DFT results

Formula & Space group & System & Theory & Remark & Result & experiment \\
\hline
tetragonal MoSi & P4/nmm, no. 129 & - & DFT-PBEsol & doubtful & mean Fermi velocity 4.283 10⁵ m/s & - \\
2H-tungsten disulfide & - & - & PBEsol on HSE06 bands+SOC & - & hole mobility at 300 K (in the basal plane) 1007 cm²/(V s); hole mobility at 300 K (along c) 609.1 cm²/(V s); hole mobility at 300 K (in the strained plane, on average) 1007 cm²/(V s); hole mobility at 300 K (normal to the strained plane) 609.1 cm²/(V s) & - \\
hexagonal HfScN & P6̄m2, no. 187 & - & DFT-PBEsol & - & lowest optical phonon at the zone centre (negative if imaginary) 45.24 cm⁻¹; resistivity from phonons at 300 K (in the basal plane) 28.34 μΩ cm; resistivity from phonons at 300 K (along c) 57.15 μΩ cm; electron-phonon coupling constant λ 0.363; electrons' mean free path at 300 K 10.47 nm & - \\
tetragonal ordered In₀.₅Ga₀.₂₅Al₀.₂₅As & I4̄, no. 82 & - & SCAN & - & theoretical band gap 0.7 eV & - \\
orthorhombic ZnCu₂CdBa & F222, no. 22 & - & DFT-PBEsol & - & lattice constant a 6.139 Å; lattice constant b 6.164 Å; lattice constant c 11.01 Å; density 7.049 g/cm³; mean distance to the nearest neighbour 2.721 Å; mean distance from Zn to its 4 nearest neighbours 2.643 Å & - \\
monoclinic ordered In₀.₅Al₀.₂₅Ga₀.₂₅S & Cm, no. 8 & -0.5% biaxial strain in the (010) plane & DFT (r2SCAN) & - & energy relative to the unstrained cell 0.300 meV/atom; mean in-plane stress, positive in tension -0.405 GPa & - \\
orthorhombic ordered In₀.₂₅Ga₀.₇₅N & Pmm2, no. 25 & - & PET-OMat-S (machine-learned potential) & - & formation energy -0.3 eV/atom & - \\
V2Nb2MoWP6 & R3 & - & RPA@r²SCAN & - & formation energy -0.8 eV/atom & - \\
hexagonal Gd2O3 & P-3m1 & +2.25% shear strain between [1-100] and [0001] & rigid-ion Morse (force field) & without LO-TO splitting & highest zone-center phonon 500 cm-1 & unstrained Gd2O3 (Ia-3): highest zone-centre phonon = 569 cm⁻¹ (powder, Raman) \\
hexagonal V₃N & P6₃22, no. 182 & - & revTPSS & - & theoretical band gap 0.0 eV & V3N (phase not stated): band gap = 0 eV (metallic, no gap) \\
cubic K₂RbP & Fm3̄m, no. 225 & - & RPA@r²SCAN & - & formation energy -0.3 eV/atom & - \\
orthorhombic AgHSe & Aem2, no. 39 & +2% biaxial strain in the (100) plane & HSE06+D3(BJ) & doubtful: it relaxed to a cell whose proportions differ from the given one's by over 8% & volume 20 Å³/atom & - \\
rhombohedral In₂Al₃As₃Bi₂ & R3m, no. 160 & - & PET-OMat-S (machine-learned potential) & - & elastic constant C44 16.66 GPa; Poisson's ratio (Hill average) 0.334; longitudinal speed of sound in a polycrystal 3.455 km/s; transverse speed of sound in a polycrystal 1.724 km/s; elastic Debye temperature 186.7 K & - \\
tetragonal Cs₂GeCl₅Br & I4mm, no. 107 & +0.8% uniaxial strain along [110] & DFT (r2SCAN) & - & theoretical smallest direct gap 2.186 eV & - \\
orthorhombic TiLuNO₂ & I2₁2₁2₁, no. 24 & - & HISS & - & lowest optical phonon at the zone centre (negative if imaginary) 13.54 cm⁻¹ & - \\
orthorhombic AgPdScY & Amm2, no. 38 & - & hybrid DFT (HSE06) & - & theoretical band gap 0.0 eV & - \\
tetragonal Ga₂ZnRh₃ & P4/mmm, no. 123 & - & PET-OMat-S (machine-learned potential) & - & volume 14 Å³/atom & - \\
orthorhombic Ga₂InN₃ & Imm2, no. 44 & at 5 GPa & DFT-PBEsol & - & volume 12 Å³/atom & - \\
LaAgGaIn & F-43m & - & DFT-PBEsol & without LO-TO splitting & highest zone-center phonon 149 cm-1 & - \\
tetragonal TaRb₂SBr₅ & I4mm, no. 107 & - & rev-vdW-DF2 & doubtful & hole mass (harmonic mean over directions) 1.183 m_e & - \\
Sc2Zr2CoNiZn2 & I4mm & - & DFT-PBEsol & - & volume 17 Å³/atom & - \\
cubic ordered CsCl₀.₂₅Br₀.₇₅ & Pm3̄m, no. 221 & - & optB88-vdW & - & volume 46 Å³/atom & - \\
monoclinic SrBa₅S₂Se₄ & C2/m, no. 12 & - & DFT (r2SCAN) & - & hole mass (harmonic mean over directions) 0.554 m_e; highest zone-centre vibration of the computed cell 198.4 cm⁻¹; energy of mixing from Ba3SSe2 and Sr3SSe2 in the Immm structure 9.310 meV/atom & - \\
rhombohedral LaCaNO & R3m, no. 160 & - & DD-RSH-CAM & - & theoretical band gap 3.5 eV & - \\